Computed values

In experiments on Co (P63/mmc), the volume is 11.07 Å³/atom (diffraction). With DFT-LDA, we obtain for alpha-Co a volume of 10.0 Å³/atom.
With CHGNet 0.3.0 (machine-learned potential), we obtain for SiGe (space group #187) a volume of 22.0 Å³/atom.
Experimentally, unstrained Nb2SrBa3O9 (P63/mmc) has a volume of 16.33 Å³/atom (diffraction). Calculations on Nb2SrBa3O9 (space group #194) (-2.25% biaxial strain in the (0001) plane) with r2SCAN meta-GGA yield a volume of 16.2 Å³/atom.
With DFT (PBEsol), we obtain for Hf2ZrNb2N5 (space group R3m) (+3.6% uniaxial strain along [11-20]) a volume of 11.2 Å³/atom.
Calculations on Ba2MoWO8 (space group I-4) with DFT (PBE) yield a volume of 17.2 Å³/atom.
With DFT (PBE), we obtain for Zn3Cd4Te7 (space group #44) a volume of 33.2 Å³/atom.
Experiment gives LiBr (Fm-3m) a volume of 20.81 Å³/atom (diffraction). Calculations on rock-salt LiBr (space group #225) with SevenNet-0+D3(BJ) (machine-learned potential) yield a volume of 19.3 Å³/atom.
Measurements on unstrained ZnSO4 (Pnma) find a volume of 11.48 Å³/atom (diffraction). With DFT (PBE), we obtain for ZnSO4 (space group #62) (-1% biaxial strain in the (100) plane) a volume of 11.8 Å³/atom.
With DFT (PBEsol), we obtain for Nb3Ti2N5 (space group #12) (+2% uniaxial strain along [100]) a volume of 10.1 Å³/atom.
In the lab, ReB2 (P63/mmc) at ambient pressure shows a volume of 9.08 Å³/atom (diffraction). Calculations on hexagonal ReB2 (at 1.5 GPa) with r2SCAN meta-GGA yield a volume of 9.1 Å³/atom.
Calculations on Fe4ZnMnO8 (space group #216) with PBE+U yield a volume of 11.3 Å³/atom.
With PET-OMat-S (machine-learned potential), we obtain for Ta2TiVC4 (space group P2/m) a volume of 10.5 Å³/atom.
Calculations on Li4SiGeO6 (space group #8) with PET-OMat-S (machine-learned potential) yield a volume of 10.5 Å³/atom.
Calculations on CuAu-ordered GaInSb2 (-4.5% biaxial strain in the (110) plane) with PBE+D3 yield a volume of 31.1 Å³/atom.
With DFT (PBE), we obtain for Cd3BaSe4 (space group #221) a volume of 27.9 Å³/atom.
With r2SCAN meta-GGA, we obtain for Ca6MgTl (space group R-3m) (+1.5% biaxial strain in the (0001) plane) a volume of 35.4 Å³/atom.